compound, symmetry, case, theory, remark, result, measured
rhombohedral K1 Sb1 Sn2 Te1, "R3m, rhombohedral", -, r2SCAN+rVV10, -, enthalpy of formation -0.43 eV per atom, -
tetragonal Mo1 N1 Ta1, "P4/nmm, tetragonal", -, PBEsol with the coupling to phonons, -, Sommerfeld coefficient 2.29 mJ/(mol K²), -
monoclinic Ir2 Sc3 Y3, "P21/m, monoclinic", -, "a learned potential, on a structure that the potential relaxed and DFT didn't", -, "MLIP-relaxed volume (no DFT relaxation) 23.71 Å3/atom; energy of formation ΔE_f from a machine-learned interatomic potential at the geometry optimized with that potential rather than DFT -0.575 eV per atom; machine-learned force field energy above the hull of competing phases (MLFF-optimised geometry, not optimised by DFT) 46 meV per atom", -
Rb2C6H, R-3m, -, PBE, -, ρ 2.74 g/cc; formation energy ΔE_cp relative to the most competing phases 19 meV per atom; cohesive energy 5.71 eV per atom; total DOS at the Fermi energy 0.27 per eV per atom, -
monoclinic Cr1 Cu2 In1 S4, "Cm, monoclinic", -, r²SCAN, -, net magnetic moment μ 0.00 Bohr magnetons per atom, -
orthorhombic Ge6 Ir2 Pt2 S7, "Cmc21, orthorhombic", -, r²SCAN, -, average volume per atom 17.8 Å3/atom, -
tetragonal Ac1 Ba1 Sb1, "I4/mmm, tetragonal", -, r2SCAN+rVV10, -, formation energy ΔE_cp relative to the most competing phases 75 meV per atom; total DOS at the Fermi energy 0.82 per eV per atom, -
cubic Be1 Cs1 O4 V1, "F-43m, cubic", -, r2SCAN+rVV10, -, enthalpy of formation -2.72 eV per atom, -
hexagonal Al1 N1 Sc2, "P63/mmc, hexagonal", -, PBEsol, -, ρ(300 K) for 8 nm × 8 nm wire 28.3 μΩ cm, -
hexagonal Ge1 K1 P1, "P63mc, hexagonal", -, r2SCAN+rVV10, -, ρ 3.19 g/cc; formation energy ΔE_cp relative to the most competing phases 22 meV per atom; cohesive energy 3.23 eV per atom, -
Nd2SbTe, P4/mmm, -, r2SCAN+rVV10, 4f levels left out, calculated energy gap 0.00 eV, -
tetragonal Ba2 Hf1 O6 Ti1, "P4mm, tetragonal", -, HSE06, -, calculated energy gap 4.05 eV, "BaHf0.5Ti0.5O3 (alloy, amorphous): optical gap = 4.6 eV (film, direct allowed transition fit, spectroscopic ellipsometry)"
orthorhombic As1 Be1 K1, "Pnma, orthorhombic", -, HSE06, -, average volume per atom 24.6 Å3/atom, -
anti-La2O3-type Mg3N2, -, -, "r2SCAN, of the electrons alone, at long wavelengths", -, refractive index 2.239; optical anisotropy Δn 0.146, "Mg3N2 (Ia-3): refractive index = 2.3 (film, at 886 nm, spectroscopic ellipsometry)"
La2O2Te, I4/mmm, -, LAK, -, calculated minimum direct gap minus fundamental gap with the LAK functional 0.15 eV, -
Rb2CaH4, I4/mmm, "temperature: 600, bands: hse06, doping: 21", "Boltzmann transport at a constant relaxation time (r2SCAN's bands fitted to HSE06's, with spin-orbit coupling)", -, "CRTA Seebeck coefficient α at an n-type doping level of 10²¹ cm⁻³ and 600 K -91 μV/K; m*_cond (n-type, n = 10²¹ cm⁻³, T = 600 K) 0.84 m_0; Fermi surface complexity factor at an electron concentration of 10²¹ cm⁻³ and 600 K 2.6; maximum n-type power factor at 600 K (τ = 10 fs) 33.6 μW/(cm K²); peak thermoelectric power factor (PF) for electrons along the most favorable axis at 600 K with a constant relaxation time of 10 fs 49.6 μW/(cm K²); n-type PF_best/PF_worst at 600 K and the optimal doping for the best axis 32.7", -